GGA-PBEsol gives La3Fe2B2N3 (I4/mmm) an atomic volume of 14 Å³/atom.
r²SCAN gives TaV₂Pt (#40) an atomic volume of 15 Å³/atom.
SevenNet-l3i5 (machine-learned potential) predicts that Fe₅Ir (#65) has an atomic volume of 12 Å³/atom.
r2SCAN+rVV10 gives SrYAgSSe₂ (#63) an atomic volume of 24 Å³/atom.
PET-OMat-S (machine-learned potential) gives K₂TlVSe₄ (#121) an atomic volume of 32 Å³/atom.
r2SCAN+D3(BJ) predicts that HfSbTe₄ (#12) has an atomic volume of 32 Å³/atom.
SevenNet-l3i5 (machine-learned potential) predicts that ordered Y₂NiAl₀.₂₅Ga₀.₇₅ (#139) has an atomic volume of 21 Å³/atom.
SevenNet-l3i5 (machine-learned potential) predicts that Nb₃Pd₂ (#139) has an atomic volume of 17 Å³/atom.
GGA-PBEsol gives lanthanum orthoantimonate (#88) an atomic volume of 14 Å³/atom.
GGA-PBEsol gives AgSb3 (R-3m) an atomic volume of 25 Å³/atom.
PET-MAD-S 1.6+D3(BJ) (machine-learned potential) gives NaAg4Cl5 (I4/mmm) an atomic volume of 21 Å³/atom.
r²SCAN predicts that Ti₃Au₃Zn₃AlGa₂ (#2) has an atomic volume of 16 Å³/atom.
GGA-PBEsol gives SrNi₂Sb₂ (#129) an atomic volume of 20 Å³/atom.
GGA-PBEsol gives Nb12Mo3W (I4/mmm) an atomic volume of 17 Å³/atom.
HSE predicts that Be2ZnCdSTe3 (C2) has an atomic volume of 25 Å³/atom.
r²SCAN gives Cu2CoSiO5 (C2/m) an atomic volume of 11 Å³/atom.
GGA-PBEsol predicts that AuCu₄ (#139) has an atomic volume of 13 Å³/atom.
r²SCAN predicts that Pd₆CuZn₂ (#69) has an atomic volume of 14 Å³/atom.
MACE-MPA-0 (machine-learned potential) gives Pd₇PbAs₂ (#69) an atomic volume of 17 Å³/atom.
CHGNet 0.3.0 (machine-learned potential) gives Rh (Fm-3m) an atomic volume of 14 Å³/atom. Experiment gives it a volume of 13.75 Å³/atom (diffraction).
r²SCAN predicts that GdAuSn (#186) has an atomic volume of 24 Å³/atom.
PET-MAD-S 1.6+D3(BJ) (machine-learned potential) predicts that InSbSTe₂ (#6) has an atomic volume of 29 Å³/atom.
rVV10 gives YHSe₂ (#11) an atomic volume of 24 Å³/atom.
GGA-PBEsol predicts that FePdNi₃ (#2) has an atomic volume of 11 Å³/atom.
GGA-PBEsol gives GaAlBP₃ (#1) an atomic volume of 17 Å³/atom.
PET-OMAD-S (machine-learned potential) gives In₈Se (#139) an atomic volume of 25 Å³/atom.
r²SCAN predicts that BaRhCoSn₂ (#129) has an atomic volume of 22 Å³/atom.
r²SCAN gives Zr₆FeCo₅ (#65) an atomic volume of 16 Å³/atom.
MACE-MPA-0 (machine-learned potential) gives Ca₃Cu₇MgZn (#160) an atomic volume of 17 Å³/atom.
HSE gives MoRh2Co (Pmm2) (remark: doubtful) an atomic volume of 13 Å³/atom.
PET-OMat-S (machine-learned potential) predicts that CoNiGeSi (#25) (remark: doubtful: it relaxed to a cell whose proportions differ from the given one's by over 8%) has an atomic volume of 12 Å³/atom.
HSE gives Ti₃Ir₂RhIn₃ (#189) an atomic volume of 17 Å³/atom.